DFT results

[r²SCAN] WTe3O12 (space group Pmm2, no. 25) (remark: doubtful: it includes the strain energy of another functional's geometry): heat of formation = -0.93 eV atom⁻¹
[revTPSS] Ru2GaBi (space group P21): N(E) within ~0.2 eV of EF = 0.720 states/eV per atom
[r²SCAN] Ge2SSe (space group R-3m): volume per atom = 20.9 A^3/atom
[GGA-PBEsol] bismuth oxyselenide (space group I4/mmm, no. 139), +0.8% equibiaxial strain in (001): strain component in the direction normal to (001) = -0.597 %
[optB88-vdW] TiMo (space group Pm-3m, no. 221): heat of formation = -0.07 eV atom⁻¹
[r²SCAN] Ti2PtPdSi2 (space group Pmn21, no. 31), +1% equibiaxial strain in (100): volume per atom = 14.9 A^3/atom
[r²SCAN] Hf2W2AlC3 (space group P-3m1, no. 164), -1.5% equibiaxial strain in (0001): volume per atom = 13.0 A^3/atom
[GGA-PBEsol] HfZr2Cr (space group Pmmm), -3% biaxial strain in the (010) plane: N(E) within ~0.2 eV of EF = 1.429 states/eV per atom, Fermi-surface average of vF = 3.333 10⁵ m/s, spin polarization ratio near the Fermi energy = -17.64 %, largest local spin magnetic moment μ_spin = 2.151 μ_B, ΔE vs. the undeformed cell = 16.43 meV/atom, average in-plane stress (tensile positive) = -4.502 GPa
[GGA-PBE] Sr3Fe4Ni2Ge6 (space group Immm): heat of formation = -0.35 eV atom⁻¹
[GGA-PBEsol] ordered In0.5Ga0.5Sb (space group P3m1, no. 156), uniaxial [11-20] strain of -1%: mean ε_trans = 0.261 %
[PET-OMAD-S (machine-learned potential)] wurtzite InP (space group P63mc): heat of formation = -0.20 eV atom⁻¹ [expt.: InP (F-43m): formation enthalpy -75 kJ/mol (298 K, thermochemical tables)]
[GGA-PBE] BaNCOCl (space group P21/m, no. 11): heat of formation = -1.62 eV atom⁻¹